crystal & space group & system & method & result & experiment \\
\hline
(100) CaCl$_2$Cs$_2$I$_2$ surface & #139 & 8.1 Å thick film & HSE03 & calculated minimum direct band gap 4.193 eV & - \\
La7NdRh2Ag6 & Fmm2 & - & DFT (PBEsol) & mean density of states in a window of roughly ±0.4 eV centred on E$_F$ 1.242 states/eV per atom; spin polarization near E$_F$ 29.42 %; highest spin moment of any atom 3.168 Bohr magnetons & - \\
RhPt8Pd2 & C2/m & (100) surface, 20.3 Å film & r²SCAN+SOC & mean density of states in a window of roughly ±0.2 eV centred on E$_F$ 1.566 states/eV per atom & - \\
(100) As$_5$Ga$_2$In$_3$ surface & #5 & 18.7 Å thick film & HSE06 hybrid DFT & calculated minimum direct band gap 1.272 eV & - \\
Fe$_3$O$_3$S$_2$Sr$_2$ & #55 & - & HSE06 hybrid DFT & mean density of states in a window of roughly ±0.4 eV centred on E$_F$ 0.015 states/eV per atom; highest spin moment of any atom 3.450 Bohr magnetons & ordered moment = 3.75 μB (for Fe, 2 K, neutron powder diffraction) \\
Ge$_3$Ta$_4$V & #15 & - & WC & mean density of states in a window of roughly ±0.4 eV centred on E$_F$ 0.561 states/eV per atom & - \\
Ge5Si7 & Pm & neutral Si vacancy (site 3 of 7), 24-atom cell, Si-rich & PET-OMat-S (machine-learned potential) & formation energy 2.36 eV & - \\
(001) SnZr$_2$ surface & #139 & 14.3 Å thick film & r2SCAN meta-GGA & avg. NN distance r$_{NN}$ 3.021 Å; vertical distance between the film's topmost and bottommost nuclei 12.59 Å; minimum atomic pair distance r$_{min}$ 2.988 Å & - \\
magnesium iodide & #156 & - & HSE06+D3 & calculated minimum direct band gap 4.796 eV & - \\
Fr2BeSe2 & Ibam & - & r2SCAN meta-GGA & unit-cell edge length a 7.583 Å; b 14.58 Å; c lattice constant 6.327 Å & - \\
AlMo$_2$ & #164 & neutral point defect V$_{Mo}$, 27-atom supercell & DFT-LDA & mean density of states in a window of roughly ±0.4 eV centred on E$_F$ 0.535 states/eV per atom & - \\
BiSbZr$_6$ & #200 & point defect Cd$_{Bi}$, 1 of 4 replaced & DFT-LDA & mean density of states in a window of roughly ±0.4 eV centred on E$_F$ 1.332 states/eV per atom & - \\